Simulation summary

Task: estimate the HSE06+D3 result for Li2Pb2Te3 (R-3m, rhombohedral).
Answer: calculated direct band gap 1.61 eV, density ρ 6.91 g/cm^3 and ΔE vs. competing phases 28 meV per atom

In experiments on TaSbO4 (phase not stated), the band gap is 3.7 eV (powder). In experiments on TaSbO4 (stibiotantalite, Pna21), the density is 7.53 g/cm³. In experiments on TaSbO4 (Pna21), the band gap is 3.7 eV (powder, diffuse reflectance).
Task: estimate the HSE06 hybrid DFT result for TaSbO4 (Cc, monoclinic).
Answer: calculated direct band gap 3.81 eV, calculated Eg^SOC 3.68 eV, density ρ 7.42 g/cm^3 and ΔE vs. competing phases -21 meV per atom

Task: estimate the HSE06 hybrid DFT result for RhIrSe3 (Pca21).
Answer: calculated direct band gap 0.40 eV

Q: What does HSE06 hybrid DFT give for Ga3(SeO4)2F5 (C2/c)?
A: The calculated direct band gap is 5.40 eV, the density ρ is 4.18 g/cm^3 and the ΔE vs. competing phases is 9 meV per atom.

Task: estimate the HSE06 hybrid DFT result for Sr3W2O9 (C2/c, monoclinic).
Answer: calculated direct band gap 4.32 eV

Task: estimate the HSE06 hybrid DFT result for Pb6TeO12 (R3).
Answer: calculated direct band gap 2.15 eV and calculated Eg^SOC 2.04 eV

Task: estimate the HSE06 hybrid DFT result for full-Heusler Ru2TiGe.
Answer: calculated direct band gap 0.91 eV and calculated Eg^SOC 0.68 eV

Q: What does HSEsol give for BiZrNbO6 (Pna21, orthorhombic)?
A: The calculated direct band gap is 4.27 eV, the calculated Eg^SOC is 3.99 eV, the density ρ is 6.98 g/cm^3 and the ΔE vs. competing phases is 44 meV per atom.

Task: estimate the HSE06 hybrid DFT result for hafnium germanate (HfGeO4) (I41/a, tetragonal).
Answer: calculated direct band gap 6.40 eV, calculated Eg^SOC 6.22 eV, density ρ 8.46 g/cm^3 and ΔE vs. competing phases -17 meV per atom

In the lab, GaAs0.5P0.5 (alloy, F-43m) shows a smallest direct gap of 2.04 eV (polycrystal, 1e+17 carriers per cm³, 300 K, electroreflectance).
Task: estimate the r2SCAN meta-GGA result for CuAu-ordered GaAs0.5P0.5.
Answer: calculated direct band gap 1.57 eV

Q: What does r2SCAN+U give for FeSc(BO3)2 (R-3, rhombohedral)?
A: The calculated direct band gap is 2.76 eV.

Q: What does HSE06+D3 give for CeOBr2 (P63/mmc)?
A: The calculated direct band gap is 2.13 eV, the density ρ is 5.88 g/cm^3 and the ΔE vs. competing phases is 82 meV per atom.

Q: What does HSE06 hybrid DFT give for Li2MgTiO4 (Pc, monoclinic)?
A: The calculated direct band gap is 6.93 eV.

Task: estimate the HSE06 hybrid DFT result for Cs5SnBi2P (Pnma, orthorhombic).
Answer: calculated direct band gap 0.88 eV and calculated Eg^SOC 0.70 eV

Task: estimate the HSE06 hybrid DFT result for LuCuZnAs2 (P3m1, trigonal).
Answer: calculated direct band gap 1.29 eV

Q: What does HSE06 hybrid DFT give for SrLaZrTaO4N2 (Pc, monoclinic)?
A: The calculated direct band gap is 2.62 eV, the calculated Eg^SOC is 2.58 eV, the density ρ is 7.27 g/cm^3 and the ΔE vs. competing phases is 21 meV per atom.

Q: What does HSE06 hybrid DFT give for Zn5O8H8Br6 (P-1, triclinic)?
A: The calculated direct band gap is 2.43 eV and the calculated Eg^SOC is 2.34 eV.

Q: What does HSE06 hybrid DFT give for Hg3O2 (Cc, monoclinic)?
A: The calculated direct band gap is 2.42 eV.

Task: estimate the HSE06 hybrid DFT result for Cd4AsI5 (P3m1, trigonal).
Answer: calculated direct band gap 0.30 eV and calculated Eg^SOC 0.20 eV

Task: estimate the HSE06 hybrid DFT result for Cs2LiBiO3 (P213, cubic).
Answer: calculated direct band gap 4.22 eV, calculated Eg^SOC 4.11 eV, density ρ 4.91 g/cm^3 and ΔE vs. competing phases 27 meV per atom

Experimentally, ZnGaGeN3 (alloy, P63mc) has a band gap of 3.03 eV (diffuse reflectance).
Q: What does HSE06 hybrid DFT give for ZnGaGeN3 (Cc, monoclinic)?
A: The calculated direct band gap is 3.22 eV, the calculated Eg^SOC is 3.22 eV, the density ρ is 6.07 g/cm^3 and the ΔE vs. competing phases is 11 meV per atom.

Q: What does r2SCAN0 give for BaHf(BO3)2 (R-3, rhombohedral)?
A: The calculated direct band gap is 7.85 eV, the density ρ is 5.58 g/cm^3 and the ΔE vs. competing phases is -32 meV per atom.

Q: What does HSEsol give for Ba3Sr2In2Se6 (R-3m, rhombohedral)?
A: The calculated direct band gap is 1.69 eV, the density ρ is 5.18 g/cm^3 and the ΔE vs. competing phases is 48 meV per atom.

Q: What does HSE06 hybrid DFT give for cadmium perrhenate (CdRe2O8) (P-3m1, trigonal)?
A: The calculated direct band gap is 5.56 eV.